First-principles data

TaMoS2Se2, sheet by r2SCAN meta-GGA → lattice parameter a 3.342 Å, lattice parameter b 5.798 Å, avg. NN distance rNN 2.471 Å, thickness excluding van der Waals radii 3.208 Å, min. Mo–1NN distance 2.432 Å, longest Mo–neighbour distance in the first coordination sphere 2.550 Å
KAlSiO4 (I-4) by HSE06 hybrid DFT → calculated Eg^dir 6.403 eV, median optical transition energy 15.28 eV
rubidium potassium sodium antimonide RbKNaSb (P-6m2) by r2SCAN meta-GGA → lattice parameter a 5.671 Å, c lattice constant 11.39 Å, volumetric mass density 2.819 g/cm3, avg. NN distance rNN 3.498 Å
SnPt3S8 (C2/m) by rev-vdW-DF2 → average electron effective mass 0.38 m₀
intermetallic Ca4Pd3PtZn2 (C2) by PET-OMat-S (machine-learned potential) → volume per atom 21.8 A^3/atom
Ba2SrTlO (P4/mmm) by HSE06 hybrid DFT → lowest Γ-point phonon frequency excluding acoustic modes (imaginary reported as negative) 46.57 cm-1
RbCrS2O8 (P-3) by DFT (PBEsol) → volumetric mass density 3.292 g/cm3, avg. NN distance rNN 1.643 Å, lattice parameter a 4.794 Å, c lattice constant 8.354 Å, average distance from the Rb site to its 6 nearest neighbors 2.962 Å [measured: a = 4.785, c = 8.368 Å (298 K, neutron powder diffraction)]
wurtzite MgTe (P63mc) by DFT-LDA (remark: without LO-TO splitting) → highest optical phonon frequency at Γ 272 cm-1
MgZn3SeSTe2 (Cm) by HSE06 hybrid DFT → volume per atom 25.9 A^3/atom
Sn2GeSi (P-6m2) by r2SCAN meta-GGA → volume per atom 27.9 A^3/atom
Al4CO4 (Cmc2_1), ε_biax = -1% in the (001) plane by HSE06 hybrid DFT → calculated Eg^dir 5.390 eV, total energy per atom referenced to zero strain 2.098 meV per atom, mean in-plane normal stress in the tension-positive convention -2.656 GPa
IrPtGe2Si2 (R-3m), +2.4% equibiaxial strain in (0001), other strain components zero by DFT (PBEsol) (remark: doubtful) → total energy per atom referenced to zero strain 19.12 meV per atom
SrNiSO6 (P312), ε_biax = +0.5% in the (0001) plane by HSE06 hybrid DFT → average electron effective mass 2.75 m₀
GaAl6NAs6 (Cm) by HSE06 hybrid DFT → calculated energy gap 1.04 eV
RbKNaP (P63mc) by PET-MAD-S 1.6 (machine-learned potential) → elastic tensor component C44 10.80 GPa, Hill-averaged Poisson ratio 0.235, longitudinal sound speed in the polycrystalline material 3.597 km s⁻¹, speed of sound (shear waves, polycrystal) 2.117 km s⁻¹, Debye temperature from elastic constants 218.9 K
Hf2FeIn (P4/mmm) by DFT-LDA → D(E) averaged from about 0.2 eV below to about 0.2 eV above EF 0.987 states/eV per atom
MgCd3S3Se (Fmmm) by MACE-MPA-0 (machine-learned potential) → volume per atom 20.9 A^3/atom
Fe2S3N (Pm) by r2SCAN meta-GGA → net magnetization 0.16 μ_B/atom
La8Bi2Te4SeS (C2/m) by r2SCAN meta-GGA → volumetric mass density 6.734 g/cm3, avg. NN distance rNN 3.129 Å, lattice parameter a 15.73 Å, lattice parameter b 9.050 Å, c lattice constant 9.120 Å, interaxial angle β in the conventional cell 125.2 degrees
titanium platinum telluride TiPtTe4 (P2/m), 2 GPa by DFT-LDA → calculated energy gap 0.00 eV
LiInGeS4 (I-4) by GAM → average electron effective mass 0.42 m₀
zinc nitride ZnN (F-43m), with the lattice vectors of CoN by r2SCAN meta-GGA → calculated energy gap 0.00 eV
FePSe (P2_1/c), ε_[001] = +0.75%, uniaxial by r2SCAN meta-GGA (remark: doubtful: the gap is so narrow that the bands may be inverted) → average electron effective mass 1.78 m₀
magnesium cadmium zinc selenide MgCdZn4Se6 (P3m1), ε_[1-100] = -0.75%, uniaxial by GLLB-SC → calculated energy gap 1.86 eV
HfZr2Ni4Ge2Si2 (Immm) by PET-OMat-S (machine-learned potential) → Hill-averaged shear modulus GH 88.23 GPa, Young's modulus (Voigt–Reuss–Hill average) 223.0 GPa, Hill-averaged Poisson ratio 0.264, longitudinal sound speed in the polycrystalline material 5.793 km s⁻¹, speed of sound (shear waves, polycrystal) 3.281 km s⁻¹, Debye temperature from elastic constants 443.6 K
silver cadmium aluminum selenide AgCd2AlSe4 (P1), P1 ordering, 54% unlike pairs by AM05 (remark: doubtful: it includes the strain energy of another functional's geometry) → energy difference ΔE with respect to the Cm ordered configuration 14.36 meV per atom
lithium calcium silver phosphide LiCa2AgP2 (P-6m2) by SOGGA11 → Debye temperature from elastic constants 379.1 K
C6H6IP (P2_1/m), 2 GPa by RS-DDH → calculated energy gap 4.04 eV
intermetallic LaNi2Al5 (Immm) by r2SCAN meta-GGA → D(E) averaged from about 0.2 eV below to about 0.2 eV above EF 0.313 states/eV per atom
intermetallic TaTiIr10 (Pmmm) by DFT-LDA → D(E) averaged from about 0.4 eV below to about 0.4 eV above EF 0.767 states/eV per atom
hafnium aluminum carbide Hf4AlC3 (P6_3/mmc), ε_biax = -1% in the (11-20) plane by r2SCAN meta-GGA → volume per atom 14.3 A^3/atom
Sr2AuSbO6 (C2/m) by r2SCAN meta-GGA → Hill-averaged shear modulus GH 41.95 GPa, Young's modulus (Voigt–Reuss–Hill average) 112.8 GPa, Hill-averaged Poisson ratio 0.344, longitudinal sound speed in the polycrystalline material 5.076 km s⁻¹, speed of sound (shear waves, polycrystal) 2.475 km s⁻¹, Debye temperature from elastic constants 341.0 K